titanium hafnium niobium oxide (TiHf2NbO8) [C222] by r2SCAN => maximum site-projected spin moment 0.664 μ_B
BaEuCu2Se2F2 [P4mm], -2% biaxial strain in the (001) plane by HSE06 => maximum site-projected spin moment 6.714 μ_B
cobalt dichloride (CoCl2) [P-3m1] by LDA+U => maximum site-projected spin moment 2.681 μ_B; vs measured: CoCl2 (rhombohedral, R-3m): ordered moment = 3.1 μB (for Co, neutron diffraction)
cesium nickel oxide (CsNiO2) [Cmcm], opposite spins on successive (010) layers by PBEsol => maximum site-projected spin moment 0.603 μ_B, total energy relative to the FM-initialised calculation 0.16 meV per Ni atom
iron bismuth fluoride (FeBi2F8) [C2/m], (001) biaxial strain, ε = +1.5% by r2SCAN+rVV10 => maximum site-projected spin moment 3.529 μ_B, strain energy 2.176 meV per atom, ⟨σ_∥⟩ (tension positive) 1.601 GPa
vanadium gallium oxide (VGaO3) [R3c] by r2SCAN => maximum site-projected spin moment 1.873 μ_B
molybdenum diselenide (MoSe2) [R-3m], at the lattice parameters of SnSe2 by PBEsol+SOC => maximum site-projected spin moment 0.424 μ_B, maximum on-site orbital magnetic moment (absolute value) 0.043 μ_B
cesium nickel trifluoride (CsNiF3) [Pm-3m] by TASK (remark: not the ground state) => maximum site-projected spin moment 1.826 μ_B; vs measured: CsNiF3 (P63/mmc): ordered moment = 2.26 μB (for Ni, neutron diffraction)